First-principles data

crystal, symmetry, system, functional, remark, result, lab value
thortveitite (scandium disilicate), C2/m, -, DFT-PBE, -, calculated smallest direct gap 4.496 eV, -
tungsten disulphide, P6_3/mmc, "two-dimensional (2D) nanosheet, 1L", HSE06@PBE, -, calculated smallest direct gap 2.465 eV, "WS2 (P63/mmc): smallest direct gap = 1.97 eV (roughly, as the A exciton's energy, at an unstated temperature, by spectroscopic ellipsometry, on exfoliated multilayer flakes)"
Pd2LiAsO4, P4/nmm, -, DFT-PBE, -, density 5.714 g/cm³; mean distance to the nearest neighbour 1.996 Å; lattice constant a 6.840 Å; lattice constant c 4.456 Å; mean distance from As to its 4 nearest neighbours 2.003 Å, -
WMo4C5, Amm2, "neutral C vacancy (site 1 of 3), 30-atom cell", DFT-PBEsol, -, density of states within about 0.4 eV of the Fermi level 0.287 states/eV per atom, -
Al3GaP2As2, Pm, "Sn_{Ga}, 1/4 substitution", DFT-HSE06, -, calculated widest gap near the Fermi level 1.645 eV; calculated gap between filled and empty levels 0.000 eV, -
Mn2PAsS6, Cm, "two-dimensional (2D) nanosheet, 1L", rev-vdW-DF2, doubtful, electron affinity 4.89 eV, -
Mo2W3Ta, Cm, "Zr_{Ta}, doped with 25% zirconium", r2SCAN+rVV10, "doubtful: the average over energy may be far from the value at the Fermi level itself, and can even change the other way", density of states within about 0.4 eV of the Fermi level 0.418 states/eV per atom, -
ZnCdMg2S4, R3m, "Sb_{S} (next to 1 Mg and 3 Zn), 1/16 substitution", WC, doubtful: it includes the strain energy of another functional's geometry, substitution energy 3.15 eV, -
AgIrRu2, Pmmm, "(110) surface, 6.7 Å thick film", DFT-PBE, -, calculated band gap 0.00 eV, -
B1 cadmium(II) oxide, -, -, DFT-PBEsol, -, bulk modulus 146 GPa, "bulk modulus = 148 GPa (monteponite, isothermal)"
W3GeSi5, Fmm2, "(010) surface, 20.7 Å thick film", DFT-PBE, -, work function 4.33 eV, -
BiSbI6, R3, "two-dimensional (2D) nanosheet, 1L", PBE+D3(BJ), -, ionization potential 6.20 eV, -
WMoO6, Pm, -, r2SCAN+rVV10, doubtful: it includes the strain energy of another functional's geometry, energy of formation -2.17 eV per atom, -
Ga3Al2As5, Cm, "Si substituting for Ga (site 1 of 3), 1 in 9", vdW-DF2, doubtful: it includes the strain energy of another functional's geometry, substitution energy 1.30 eV, -
Cr3Ag3SeS2Te3, Cm, -, DFT-PBEsol, -, largest spin moment on one atom 2.686 μB, -
BaSrTi2O6, I4mm, "P substituting for O (6-fold site), 1 in 24", DFT-PBEsol, -, lattice constant a 5.554 Å; lattice constant c 8.299 Å; mean distance from the doped site to its nearest neighbour 2.294 Å; change in volume per atom 4.202 %, -
anatase-type SnO2, I41/amd, -, DFT-PBE, -, calculated smallest direct gap 1.606 eV, "SnO2 (rutile, P42/mnm): band gap = 3.8 eV (powder, UV-vis-NIR diffuse reflectance)"
ZrHf2CN2, Imm2, "V_{Hf}× (site 2 of 2), biaxially strained by -1% in the (001) plane (ordered-cell indices), supercell of 30 atoms, chemical potentials of the pure elements", vdW-DF-cx, doubtful: it includes the strain energy of another functional's geometry, defect formation energy 4.55 eV, -
TaSiAs, P4/nmm, "(100) surface, 8.7 Å thick film", DFT-PBEsol, -, density of states within about 0.2 eV of the Fermi level 0.476 states/eV per atom, -
WZrS2, Pmm2, "Zr_{W}×, 32-atom supercell", DFT-PBE, -, mean outward shift of the defect site's first shell of neighbours 0.041 Å; largest shift of a host atom 0.108 Å, -
orthorhombic SnAg3, -, -, DFT-PBE, -, volume 19.5 Å³ per atom, volume = 18.49 Å³/atom (diffraction)
Zr4Co4Bi3Sb, P-43m, -, DFT-PBE, doubtful, static permittivity 29.9, -
zinc-blende cadmium(II) sulfide, -, "(110) surface, 12.6 Å thick film", DFT-PBE, -, surface energy 0.35 J/m², -
TiGeSi, C2/c, "(010) surface, 16.7 Å thick film", DFT-PBEsol, -, mean distance to the nearest neighbour 2.552 Å; distance between the film's outermost nuclei 15.84 Å; shortest distance between two atoms 2.516 Å, -